Simulation summary

Q: What does r²SCAN give for In2Ba3O5Te (space group No. 123) (remark: no self-trapped carrier was found)?
A: The electron self-trapping energy is 0.00 eV.

Q: What does HSE give for Pb2SeS (space group R-3m)?
A: The computed minimum vertical gap between the valence and conduction bands is 0.76 eV and the computed E_gap with SO coupling is 0.22 eV.
Measurements on PbS0.5Se0.5 (alloy, Fm-3m) find a band gap of 0.33 eV (300 K).

Q: What does HSE give for BaTe4O9 (space group No. 15)?
A: The computed minimum vertical gap between the valence and conduction bands is 4.50 eV, the computed E_gap with SO coupling is 4.31 eV, the density is 5.37 g cm⁻³ and the decomposition energy ΔE_d (compound minus competing phases) is -4 meV per atom.

Q: What does r²SCAN give for Sn8Pd40Y7Lu (space group No. 139) (nonmagnetic calculation)?
A: The computed band-gap energy is 0.00 eV.

Task: estimate the r²SCAN result for Zn2CdS3 (space group No. 36).
Answer: density 4.41 g cm⁻³, decomposition energy ΔE_d (compound minus competing phases) 5 meV per atom and cohesive energy per atom 3.05 eV atom⁻¹

Task: estimate the HSE06+D3 result for AlInCu2S4 (space group No. 82).
Answer: computed minimum vertical gap between the valence and conduction bands 2.26 eV, computed E_gap with SO coupling 2.25 eV, density 4.28 g cm⁻³ and decomposition energy ΔE_d (compound minus competing phases) 2 meV per atom

Q: What does r²SCAN give for Ti3CO3 (space group No. 11)?
A: The E_form is -2.55 eV atom⁻¹.

Task: estimate the r²SCAN result for the (101) surface of WSb2O6 (space group P-1).
Answer: surface energy γ 0.47 J/m²

Q: What does optB86b-vdW give for ilmenite cadmium titanate?
A: The computed band-gap energy is 3.02 eV.
Measurements on CdTiO3 (R-3) find a band gap of 4.0 eV (film, 151.04 nm, UV-Vis transmission).

Q: What does RPBE give for InZnGeAs3 (space group No. 8)?
A: The ΔE_N (RPBE) is 1.76 eV.

Task: estimate the r²SCAN result for SnGaCo (space group No. 216).
Answer: total magnetic moment per atom 0.00 μB per atom

Q: What does r²SCAN give for AlLa3O6 (space group No. 36)?
A: The E_form is -3.63 eV atom⁻¹.

Task: estimate the r²SCAN result for a (132)-oriented In5CuRh6 surface (space group No. 65).
Answer: electron work function 4.59 eV

Task: estimate the r²SCAN+rVV10 result for a (301)-oriented PtCo8 surface (space group No. 139).
Answer: electron work function 5.12 eV

Task: estimate the a hydrogen-like model (on r²SCAN's band mass) result for a Cu interstitial defect in GaZn2O2N (space group No. 36) (remark: a hydrogen-like estimate).
Answer: donor CTL below the CB minimum 0.03 eV

Q: What does the study of adsorption in HSE06 (starting from r²SCAN's structures) give for a (110)-oriented Ti2Si2O7 surface (space group No. 12)?
A: The adsorption energy E_ads of OH calculated with the HSE06 hybrid functional is -0.49 eV.

Task: estimate the r²SCAN+U+rVV10 result for Sr2NiWO6 (space group I4/m).
Answer: E_form -2.65 eV atom⁻¹

Q: What does r²SCAN+rVV10 give for CuIn3As2Se2 (space group P-4m2)?
A: The density is 5.68 g cm⁻³, the decomposition energy ΔE_d (compound minus competing phases) is 8 meV per atom and the cohesive energy per atom is 3.39 eV atom⁻¹.

Task: estimate the r²SCAN result for Ni3Pd4 (space group C2/m).
Answer: E_form 0.03 eV atom⁻¹

Task: estimate the r²SCAN+rVV10 result for the (100) facet of fayalite (iron orthosilicate).
Answer: semilocal EA 3.59 eV and ionisation energy I at the semilocal level 3.97 eV

Task: estimate the HSE result for CdHo2S4 (space group No. 227) (remark: 4f levels left out).
Answer: computed band-gap energy 2.07 eV

Q: What does r²SCAN give for a (10-12)-oriented Al2YSi2 surface (space group No. 164)?
A: The surface energy γ is 0.88 J/m².

Q: What does r²SCAN give for a neutral missing Mn atom in Mn2TbGe2 (space group No. 139) (at the Mn-rich extreme)?
A: The defect formation enthalpy ΔH_f is 1.14 eV.

Task: estimate the r²SCAN+rVV10 result for In2Cs3I7 (space group No. 139).
Answer: E_form -1.19 eV atom⁻¹

Task: estimate the r²SCAN result for VTa2O6 (space group No. 136) (species: O2).
Answer: decomposition energy per O2 released 8.85 eV per molecule and mass loss as O2 in the first decomposition step 18.9 %

Task: estimate the GGA-PBEsol result for TiTbSi (space group No. 129).
Answer: V/N 20.0 A^3/atom
In the lab, it shows a volume of 20.44 Å³/atom (diffraction).

Q: What does DD-r²SCANH with spin-orbit coupling give for Ag3SbO4 (space group No. 91)?
A: The E_g^dir − E_g (DD-r2SCANH) is 0.39 eV.

Q: What does r²SCAN+U ΔSCF, scaled to measurement give for GdLiO2 (space group No. 62)?
A: The estimated energy of the first Ce³⁺ 4f–5d absorption band is 2.76 eV.

Q: What does RPBE give for a (110)-oriented chalcopyrite SnBeP2 surface?
A: The ΔE_H (RPBE) is -0.55 eV.

Q: What does r²SCANh give for TcW23N48 (space group No. 21)?
A: The V/N is 20.6 A^3/atom.

Q: What does r²SCAN give for Pt6ZrSm (space group No. 225)?
A: The bulk elastic modulus is 209 GPa.

Q: What does derived from a search for surface states (r²SCAN) give for Cu2CdSiS4 (space group Pmn21)?
A: The bulk bandgap retention at the surface with a semilocal functional is 100 %.